Simulation summary

formula; symmetry; case; measured; theory; remark; result
Ga2AlP3; Cmc21; +1.6% biaxial strain in the (100) plane; -; DFT (PBEsol); -; conduction-band effective mass 0.34 m_0
delafossite YCuO₂; R3̄m; 1.5 GPa; -; AM05; -; atomic volume 15.0 Å³ per atom
tellurium-I; -; ε_[112̄0] = +0.75%, uniaxial; -; r2SCAN+D3(BJ); -; "strain energy 0.077 meV atom⁻¹; σ_uniaxial (tensile > 0) 0.133 GPa"
cubic Ca₄SiIBr₃; P4̄3m; -; -; DFT (PBE); -; atomic volume 38.5 Å³ per atom
hexagonal MoSeTe; P6̄m2; -; -; DFT (LDA); doubtful: it includes the strain energy of another functional's geometry; E_form -0.48 eV per atom
TiO2; I41/amd; on the lattice of HfO2; unstrained TiO2 (anatase, I41/amd): electron mass = 1 m_e (smallest effective mass, slightly oxygen-deficient); LDA (VWN); -; conduction-band effective mass 0.72 m_0
wurtzite SiGe; P6₃mc; ε_[11̄00] = +1%, uniaxial; Si0.5Ge0.5 (alloy, amorphous): optical gap = 1.45 eV (film, hydrogenated a-Si,Ge:H, about 50 at.% Ge, glow discharge, Tauc plot); HSE06@PBE; -; calculated VBM–CBM gap 0.86 eV
orthorhombic WMo₃Te₈; Imm2; ε_[100] = -1%, uniaxial; -; rev-vdW-DF2; doubtful; conduction-band effective mass 0.47 m_0
β-tridymite silica; P6₃/mmc; -; SiO2 (P42/mnm): optical gap = 8.75 eV (single crystal, 290 K, optical absorption threshold); HSE06@PBE; -; calculated minimum direct energy gap 7.138 eV
AuAg7InSn; Pm; -; -; optB88-vdW; -; DOS within ~0.2 eV of E_F 0.308 states/eV per atom
HfSn3O8; Pmmm; at 6 GPa; -; DFT (PBEsol); -; m_h* (harmonic average over directions) 0.956 m_0
GaInPSb; Pmm2; -; -; DFT (PBEsol); -; lowest zone-centre optic mode frequency (negative when imaginary) 50.31 1/cm
Zr2NO; R-3m; at 10 GPa; -; revTPSS; -; "DOS within ~0.2 eV of E_F 0.370 states/eV per atom; average electron speed at the Fermi level 7.782 10⁵ m/s"
trigonal Re₂S₃Te; P3m1; with the lattice vectors of Nb₂S₃Te; -; DFT (PBEsol); -; DOS within ~0.2 eV of E_F 0.861 states/eV per atom
Ba2ZrSnO6; P4/mmm; +0.5% uniaxial strain along [100]; -; DFT (r2SCAN); -; "unit cell dimension c 8.292 Å; calculated density 6.621 g/cm³; ⟨d_NN⟩ 2.246 Å; shortest bond length from Ba to its first coordination sphere 2.922 Å; maximum distance from Ba to its first-shell neighbors 2.973 Å; mean transverse normal strain -0.110 %"
trigonal Ga₂AlN₃; P3m1; ε_[112̄0] = +3%, uniaxial; Ga2AlN3 (alloy, P63mc): band gap = 4.09 eV (film, photoluminescence peak); DFT (LDA); -; calculated VBM–CBM gap 2.32 eV
orthorhombic TiCr₂MoN₄; Pmm2; -; -; DFT (PBEsol); -; atomic volume 8.7 Å³ per atom
lonsdaleite germanium; -; -; highest zone-centre phonon = 299 cm⁻¹ (4-layer polytype, powder, Raman); GFN1-xTB (tight binding); without LO-TO splitting; top zone-centre optical mode 230 1/cm
orthorhombic magnesium sulfate; Cmcm; -; volume = 10.96 Å³/atom (4 K, diffraction); PET-MAD-S 1.6 (machine-learned potential); -; atomic volume 11.0 Å³ per atom
SnPtS₄; -; 2D sheet, uniaxial strain of +1% parallel to the shortest primitive vector; -; DFT (r2SCAN); -; "m_h* (harmonic average over directions) 0.487 m_0; strain energy 0.986 meV atom⁻¹; uniaxial stress as force per unit width (positive for tension) 0.887 N/m"
rhombohedral KYO₂; R3̄m; -; -; DFT (r2SCAN); without LO-TO splitting; top zone-centre optical mode 480 1/cm
rhombohedral Al₃NO₃; R3̄m; ε_[0001] = +1%, uniaxial; -; DFT (PBE); -; calculated minimum direct energy gap 4.050 eV
tetragonal Ni₆MgAlC₂; P4/mmm; -1.5% isotropic strain within the (001) plane; -; DFT (PBE); -; strain perpendicular to the (001) plane 1.085 %
NaGaSi2O6; C2/c; -; volume = 10.40 Å³/atom (145 K, diffraction); PET-OMAD-S (machine-learned potential); -; atomic volume 10.6 Å³ per atom